DFT results

Compound	Space group	System	observed	Method	Result
Sr2Ag2Sn	C2/c	-	-	r2SCAN	G 20 GPa; modulus of elasticity 53 GPa
BaSiO3	P212121	-	-	HSE06	minimum vertical separation between the two lowest conduction bands near the CBM (HSE06, up to 5 eV) 1.05 eV
ZnAu2F8	P21/c	-	-	r2SCAN	G 16 GPa; modulus of elasticity 39 GPa
Ti2GaC MAX phase	P63/mmc	(10-10) surface	-	PBEsol	surface energy 2.15 J/m²
BeFe₄Si₂B	#140	-	-	r2SCAN	density 6.18 g/cm³; energy above the lowest-energy combination of other phases 130 meV per atom; cohesion energy 4.89 eV per atom; total DOS at the Fermi energy 0.30 per eV per atom
Ni₄LaSi	#65	(130) face, no spin	-	LDA	work function 4.22 eV
Ti₅MgN₆	#12	single silicon impurity atom	-	r2SCAN	enthalpy of solution of Si substituting for N 4.82 eV; N-site substitutional solution enthalpy of Si at solute saturation 5.32 eV; misfit volume of substitutional silicon on the nitrogen sublattice 13.4 Å3
BeMg₃Se₄	#121	-	-	HSE06+D3	formation energy -1.25 eV per atom
ilmenite-type MnZnO₃	-	-	-	r²SCAN+rVV10	V/N 9.6 Å³ per atom
ZrTaCo4	F-43m	(111) surface	-	r2SCAN	r2SCAN-calculated fluorine adsorption energy ΔE_F -2.50 eV
cubic Sr2Si	Fm-3m	-	Sr2Si (Pnma): formation enthalpy -119.1 kJ/mol (powder, 298 K, Knudsen effusion mass spectrometry and weight loss)	HSE06	formation energy -0.39 eV per atom
CoCeSi	#129	(001) face	-	r2SCAN	work function 2.21 eV
AlHg₂CuSe₄	#82	neutral Vac(Hg) defect	-	r²SCAN+rVV10 with the RPA's correction	RPA-corrected mercury vacancy formation energy 1.30 eV
MoTe6O6F30	P-1	-	-	r²SCAN+D4	V/N 13.8 Å³ per atom
RuZr₆O	#2	(110) face	-	r2SCAN	surface energy 1.80 J/m²
sodium zirconate (Na₂ZrO₃)	#15	-	-	HSE06	theoretical direct band gap 5.47 eV; theoretical E_g (with SOC) 5.37 eV
Pt₂Mg	#141	-	-	r2SCAN	compression modulus 180 GPa
HfAsTe	#71	-	-	r2SCAN	density 9.37 g/cm³; energy above the lowest-energy combination of other phases 22 meV per atom; cohesion energy 4.73 eV per atom; total DOS at the Fermi energy 0.12 per eV per atom
Ba2MgZr3O9	P4/mmm	-	-	r²SCAN+rVV10	vertical energy gap from the conduction band edge to the next band up 0.58 eV; smallest energy separation to the next band among states near the valence band maximum 0.00 eV; smallest principal effective mass of holes 2.29 m₀; m_h* along the heaviest direction 2.32 m₀; depth of the highest opposite-spin valence state below the valence band maximum 0.00 eV; splitting between the top two valence bands at the VBM 0.00 eV
Ti₄Ca₃SrO₁₂	#6	(010) face	-	r2SCAN	ionization potential (IP) 4.60 eV
TiZr₆Y₁₇O₃₆	#1	-	-	r2SCAN	density 5.19 g/cm³; energy above the lowest-energy combination of other phases 86 meV per atom; cohesion energy 7.18 eV per atom
Sn₁₈CuHf₃₆P₁₇	#164	-	-	PBEsol	theoretical band gap 0.00 eV
MgLu₂Se₄	#227	-	-	r2SCAN	formation energy -1.93 eV per atom
Al₃₁RhSb₈As₂₄	#160	-	-	r²SCAN+rVV10	total magnetic moment per atom 0.00 μB per atom